In experiments on KSbSe2 (P-1), the volume is 30.48 Å³/atom (diffraction). Within B3LYP, triclinic KSbSe2 (space group P-1) is found to have a volume of 36.0 A^3/atom.
In experiments on Co2SiO4 (Pnma), the ordered moment is 3.3 μB (orthorhombic, for Co, 4.2 K). Within optB86b-vdW, α-Co2SiO4 is found to have a site-resolved spin magnetic moment of Co of 2.44 Bohr magnetons.
Within LC-ωPBE, hexagonal YAlO3 (space group P63/mmc) (structure relaxed at the r²SCAN level) is found to have a computed bandgap energy of 10.81 eV.
Measurements on VNi3 (I4/mmm) find a volume of 11.31 Å³/atom (diffraction). D022 VNi3 (space group I4/mmm) was studied in OFR2, where its volume equals 10.8 A^3/atom.